DFT results

We ran rev-vdW-DF2 on 2H-tungsten telluride and found that its unit-cell edge length a is 3.540 angstrom, its lattice parameter c is 14.17 angstrom, its theoretical density is 9.481 g cm⁻³, its ⟨dNN⟩ is 2.734 angstrom and its mean interlayer spacing ⟨d⟩ is 7.085 angstrom. Experiment gives WTe2 (orthorhombic, Pmn21) a density of 9.43 g/cm³ (298 K).
We ran r²SCAN on ordered PtAl0.25Ga1.75 (space group P-43m, No. 215) and found that its unit-cell edge length a is 5.929 angstrom.
When bismuth at the silicon position (next to 4 Mo, 2 Si and 4 W) in W2Mo3Si3 (space group C2/c, No. 15) (on 1 of 12 sublattice sites) is calculated with r²SCAN, the unit-cell edge length a is 10.93 angstrom, the cell parameter along the b axis is 9.722 angstrom, the lattice parameter c is 4.962 angstrom, the ⟨dNN⟩ (dopant site, 10-fold coordination) is 2.716 angstrom and the change in average atomic volume is 3.189 %.
When bismuth at the tin position (4-fold site) in Sn2Si4C3Ge3 (space group P3m1, No. 156) (on 1 of 6 sublattice sites) is calculated with r²SCAN, the unit-cell edge length a is 3.684 angstrom, the lattice parameter c is 18.18 angstrom, the ⟨dNN⟩ (dopant site, 4-fold coordination) is 2.423 angstrom and the change in average atomic volume is 1.516 %.
We ran GGA-PBE on ordered Sn0.5Ge0.5 (space group Fmmm, No. 69) and found that its unit-cell edge length a is 5.479 angstrom, its cell parameter along the b axis is 6.096 angstrom, its lattice parameter c is 11.49 angstrom, its theoretical density is 6.622 g cm⁻³, its ⟨dNN⟩ is 2.727 angstrom and its shortest interatomic contact is 2.600 angstrom.
We ran PBE+D3(BJ) on ordered Zr0.5Ti0.5Te2 (space group P2/m, No. 10) and found that its unit-cell edge length a is 6.448 angstrom, its cell parameter along the b axis is 3.782 angstrom, its lattice parameter c is 6.588 angstrom, its theoretical density is 6.714 g cm⁻³, its ⟨dNN⟩ is 2.792 angstrom and its angle between the a and c axes of the conventional cell is 90.15 degrees. When it is measured, c = 6.55 Å (X-ray diffraction, on the paper's own axes).
When barium at the potassium position in phase III nitrate of potash (on 1 of 7 sublattice sites) is calculated with r²SCAN, the unit-cell edge length a is 5.442 angstrom, the lattice parameter c is 8.784 angstrom, the ⟨dNN⟩ (dopant site, 9-fold coordination) is 2.790 angstrom and the change in average atomic volume is 0.668 %.
When niobium at the hafnium position (site 1 of 2) in Hf2ZrSnO8 (space group Pmmm, No. 47) (on 1 of 4 sublattice sites) is calculated with r²SCAN, the unit-cell edge length a is 3.221 angstrom, the cell parameter along the b axis is 6.780 angstrom, the lattice parameter c is 6.834 angstrom, the ⟨dNN⟩ (dopant site, 6-fold coordination) is 2.071 angstrom and the change in average atomic volume is -0.306 %.
When a two-dimensional structure of Mo4SeS3Te4 is calculated with GGA-PBEsol, the unit-cell edge length a is 6.659 angstrom and the thickness excluding van der Waals radii is 3.531 angstrom.
We ran r²SCAN on LaSc2S4I (space group P4/mmm, No. 123) and found that its unit-cell edge length a is 4.824 angstrom and its lattice parameter c is 10.59 angstrom.
When BaPtSb (space group P-6m2, No. 187) is calculated with GGA-PBEsol, the unit-cell edge length a is 4.534 angstrom, the lattice parameter c is 4.850 angstrom, the theoretical density is 8.733 g cm⁻³, the ⟨dNN⟩ is 2.935 angstrom and the average bond length from Ba to its 12 closest atoms is 3.569 angstrom. When it is measured, a = 4.535, c = 4.884 Å (ordered AlB2 type).
When a (110) slab of Al2Cu (≈12-Å-thick layer) is calculated with GGA-PBEsol, the unit-cell edge length a is 4.051 angstrom, the cell parameter along the b axis is 5.729 angstrom, the ⟨dNN⟩ is 2.477 angstrom and the thickness excluding van der Waals radii is 10.13 angstrom.
When O substituting for Cl in Sn2SbCl (space group R-3m) (1 in 7) is calculated with GGA-PBE, the unit-cell edge length a is 4.460 angstrom, the lattice parameter c is 21.49 angstrom, the ⟨dNN⟩ (dopant site, 6-fold coordination) is 2.941 angstrom and the change in average atomic volume is 0.254 %.
When Au5Ag (space group C2/m, No. 12) is calculated with GGA-PBE, the unit-cell edge length a is 15.21 angstrom, the cell parameter along the b axis is 2.963 angstrom, the lattice parameter c is 5.054 angstrom, the theoretical density is 16.89 g cm⁻³, the ⟨dNN⟩ is 2.920 angstrom and the angle between the a and c axes of the conventional cell is 109.3 degrees.
When bismuth at the hafnium position in baddeleyite-type hafnium dioxide (on 1 of 8 sublattice sites) is calculated with GGA-PBE, the unit-cell edge length a is 5.214 angstrom, the cell parameter along the b axis is 5.251 angstrom, the lattice parameter c is 5.417 angstrom, the ⟨dNN⟩ (dopant site, 7-fold coordination) is 2.291 angstrom and the change in average atomic volume is 3.139 %.
When Sn2SSe2Te (space group Pm, No. 6) is calculated with r²SCAN+D3(BJ), the unit-cell edge length a is 6.348 angstrom, the cell parameter along the b axis is 3.874 angstrom, the lattice parameter c is 6.653 angstrom, the theoretical density is 5.633 g cm⁻³, the ⟨dNN⟩ is 2.686 angstrom and the angle between the a and c axes of the conventional cell is 90.31 degrees.